DFT results

[GGA-PBE] GeSi3C3Sn [P3m1]: volume per atom = 14.3 Å³ per atom
[BLYP+U] CaCoO2 [P4/mmm], +1.6% uniaxial strain along [100], other dimensions held (remark: doubtful: it includes the strain energy of another functional's geometry): ΔE vs. the undeformed cell = -9.024 meV atom⁻¹
[GGA-PBE] FeRhSi [Pnma, No. 62]: E_form = -0.49 eV/atom
[GGA-PBEsol] NbZrN₂ [P6̄m2, No. 187]: calculated density = 7.970 g/cm^3, mean distance to the closest neighbouring atom = 2.215 Å, a-axis length = 3.042 Å, c-axis length = 5.517 Å, mean distance d_avg of the 6 nearest atoms from the Nb site = 2.197 Å
[HSE] SnGeSi6 [Pm], +1.5% uniaxial strain along [010] (remark: doubtful: the step to a band edge, which was taken from another method's bands, may not hold here): calculated band gap = 0.79 eV
[GGA-PBE] wurtzite AlSb [P6₃mc, No. 186]: modulus of rigidity (Hill average) = 28.17 GPa, Hill Young's modulus EH = 71.01 GPa, elastic tensor component C11 = 90.87 GPa, elastic tensor component C12 = 33.15 GPa, elastic tensor component C13 = 23.15 GPa [observed: AlSb (F-43m): shear modulus 31.9 GPa, Young's modulus 83 GPa (polycrystal, 298 K)]
[DFT-LDA] TiCu [P6̄m2, No. 187] (remark: doubtful: it includes the strain energy of another functional's geometry): E_form = 0.10 eV/atom [observed: TiCu (P4/nmm): formation enthalpy -19.2 kJ/mol (powder, high-temperature calorimetry)]
[PBEsol0] In₅GaAs₆ [P4̄m2, No. 115]: calculated minimum vertical band gap = 1.050 eV